Calculated properties

[HSEsol] rock salt indium mononitride (No. 225), with the lattice vectors of ScN: calculated smallest direct gap = 3.286 eV; vs experimental value: unstrained InN (P63mc): band gap = 0.7 eV (photoluminescence)
[LDA] TiCrCN (R3m) (remark: not the ground state): density of states within about 0.2 eV of the Fermi level = 0.738 states/eV per atom, mean Fermi velocity = 2.059 10⁵ m/s, spin polarisation near the Fermi level = 36.27 %, largest spin moment on one atom = 0.528 μB
[r²SCAN] ordered Ta₀.₅Nb₀.₅O₂ (No. 14), +1.2% (100) biaxial strain: volume = 12 Å³ per atom
[PW91] PdS2 (P-3m1), at 3 GPa (remark: doubtful): mean Fermi velocity = 4.420 10⁵ m/s
[MACE-MPA-0 (machine-learned potential)] FeMnPd₅Pt (No. 47) (remark: without LO-TO splitting): highest zone-center phonon = 206 cm⁻¹
[GGA-PBEsol] Al₂CaHfO₆ (No. 44), at 12 GPa: lattice constant a = 5.106 Å, lattice constant b = 7.238 Å, lattice constant c = 5.093 Å, density = 6.502 g/cm³, mean distance to the nearest neighbour = 1.906 Å, shortest distance from Hf to its first shell of neighbours = 2.050 Å
[GGA-PBEsol] Se (Pmma), +1.2% biaxial strain in the (100) plane: lattice constant a = 7.788 Å, lattice constant b = 2.808 Å, lattice constant c = 4.029 Å, density = 5.952 g/cm³, mean distance to the nearest neighbour = 2.665 Å, shortest distance from Se to its first shell of neighbours = 2.665 Å; vs experimental value: unstrained Se (phase not stated): density = 4800 kg/m³, or 4.8 g/cm³ (at STP)
[GGA-PBEsol] Ga₂O₆ScTi (No. 146), with the lattice vectors of ScAlGa₂O₆: density of states within about 0.2 eV of the Fermi level = 0.482 states/eV per atom, spin polarisation near the Fermi level = 99.77 %, largest spin moment on one atom = 0.804 μB
[SevenNet-l3i5 (machine-learned potential)] SnSi2O6 (C222): volume = 17 Å³ per atom
[GGA-PBE] ordered Mg₀.₅Cd₀.₅Si₀.₅Ge₀.₅O₃ (No. 146), +0.75% (0001) biaxial strain: energy relative to the unstrained cell = 1.421 meV/atom, mean in-plane stress, positive in tension = 3.217 GPa
[LDA] Bi₂SbScTe₆ (No. 160) (remark: doubtful): electron effective mass = 0.33 electron masses
[r²SCAN] HfZrO4 (R-3m), at 6 GPa: change in volume = -2.122 %